Computed values

Calculations on Pt2PdTe3Se3 (space group R3) with MS-PBEl (remark: doubtful: it includes the strain energy of another functional's geometry) yield an E_form of -0.4 eV atom⁻¹. Calculations on B6AsP3Sb2 (space group P1) with AFQMC yield an E_coh of 4.713 eV atom⁻¹. Calculations on hcp Rh (space group P63/mmc) with DFT-PBEsol yield a ρ_ph(300 K) in the ab plane of 9.313 micro-ohm cm, a phonon contribution to the c-axis resistivity at 300 K of 6.079 micro-ohm cm, an electron-phonon coupling parameter of 0.469 and an electron mean free path (EMFP) at 300 K of 5.426 nm. Experiment gives Rh (Fm-3m) a resistivity of 4.51 μΩ cm (293 K, cold worked), a resistivity of 4.3 μΩ cm (polycrystal, 273.2 K) and an electron–phonon coupling constant of 0.27 (empirical, from tunnelling, Tc and specific heat). With DFT-r2SCAN, we obtain for GaRhFeZr (space group F-43m) (+0.75% biaxial strain in the (001) plane) a lowest zone-centre optic mode frequency (negative when imaginary) of 184.4 cm⁻¹. With rev-vdW-DF2, we obtain for 1T-HfS2 (space group P-3m1) (+1.5% biaxial strain in the (0001) plane) (remark: without LO-TO splitting) a highest Γ-point phonon frequency of 318 cm⁻¹. Experimentally, unstrained HfS2 (P-3m1) has a highest zone-centre phonon of 338 cm⁻¹ (Raman at room temperature). With DFT-r2SCAN, we obtain for W2NbTiN4 (space group Pmm2) a mean atomic volume of 10 Å³/atom. With DFT-r2SCAN, we obtain for AgSn2Te3 (space group Immm) (+2% uniaxial strain along [010]) an electronic DOS in a window of about ±0.2 eV centered on the Fermi energy of 0.377 states/eV per atom, a strain energy E_s of 3.291 meV atom⁻¹ and a uniaxial tensile stress (negative in compression) of 1.672 GPa. Calculations on Ga2InTeSSe (space group Cm) with rev-vdW-DF2 (remark: doubtful: it includes the strain energy of another functional's geometry) yield an E_form of -0.5 eV atom⁻¹. Calculations on IrAgCs2Cl6 (space group P-3m1) with DFT-PBEsol yield an E_form of -1.2 eV atom⁻¹. With DFT-r2SCAN, we obtain for IrEuGe2 (space group R-3m) a mean atomic volume of 20 Å³/atom. With AFQMC, we obtain for MgI2 (space group R-3m) an E_coh of 2.730 eV atom⁻¹. Experiment gives MgI2 (P-3m1) a cohesive energy of 2.52 eV per atom (heats of formation). With DFT-HSE06, we obtain for MoNbTaP3 (space group R3) an E_form of -1.0 eV atom⁻¹. With PET-MAD-S 1.6 (machine-learned potential), we obtain for BiIn2AgS2 (space group I-4m2) (remark: without LO-TO splitting) a highest Γ-point phonon frequency of 270 cm⁻¹. Calculations on PCl3 (space group P-1) with r2SCAN+D3(BJ) yield a mean atomic volume of 28 Å³/atom. Calculations on GaB2P3 (space group P3m1) with DFT-PBEsol yield an elastic constant C44 of 78.81 GPa, a ν_VRH of 0.214, an estimated Vickers hardness (empirical correlation) of 13.21 GPa, a polycrystalline longitudinal sound velocity of 8.162 km s⁻¹, a v_t (polycrystal) of 4.925 km s⁻¹ and a Debye temperature Θ_D from the average sound velocity of 670.5 K. Calculations on Ag6N2O6SeS (space group R3) with r2SCAN+D3(BJ) yield a lowest zone-centre optic mode frequency (negative when imaginary) of 47.19 cm⁻¹, a ⟨ε_∞⟩ of 4.918 and a n_avg (long-wavelength limit, mean over directions) of 2.218. With rev-vdW-DF2, we obtain for NbZnI4 (space group C2/m) an electronic DOS in a window of about ±0.2 eV centered on the Fermi energy of 0.744 states/eV per atom. With PET-OMat-S (machine-learned potential), we obtain for PtRuZrSc (space group F-43m) (+1% biaxial strain in the (001) plane) a strain energy E_s of 0.340 meV atom⁻¹ and an average of the two in-plane principal stresses (tension taken as positive) of 0.432 GPa. With LAK, we obtain for ZnCaBaS3 (space group Cmcm) (remark: doubtful: it includes the strain energy of another functional's geometry) an E_form of -2.0 eV atom⁻¹. With r2SCAN0, we obtain for ScGaAl2N4 (space group P3m1) (-1.5% uniaxial strain along [0001]) a calculated lowest direct band-gap energy E_dir of 5.424 eV. With GW (G₀W₀@PBE), we obtain for Ga2Na2O2SSe (space group Pm) (-1% biaxial strain in the (001) plane) a calculated lowest direct band-gap energy E_dir of 4.080 eV. With DFT (LDA), we obtain for cubic CaSiO3 perovskite (space group Pm-3m) a lowest zone-centre optic mode frequency (negative when imaginary) of 225.5 cm⁻¹, a ⟨ε_∞⟩ of 3.821, a n_avg (long-wavelength limit, mean over directions) of 1.955 and a birefringence (n_e − n_o) of 0.000. Measurements on CaSiO3 (phase not stated) find a refractive index of 1.62. Measurements on CaSiO3 (wollastonite, P-1) find a size of the birefringence of 0.014 (single crystal, at 589 nm). Calculations on TiRh2Zn (space group P4/mmm) with HSEsol yield an elastic constant C13 of 144.0 GPa, an elastic constant C33 of 343.1 GPa, an elastic constant C44 of 96.53 GPa, a ν_VRH of 0.301, a polycrystalline longitudinal sound velocity of 6.033 km s⁻¹ and a v_t (polycrystal) of 3.217 km s⁻¹. Calculations on RbClF6 (space group R-3m) with DFT-PBEsol yield a ⟨ε_∞⟩ of 2.391, a n_avg (long-wavelength limit, mean over directions) of 1.546, a birefringence (n_e − n_o) of 0.035 and a lowest zone-centre optic mode frequency (negative when imaginary) of -35.02 cm⁻¹.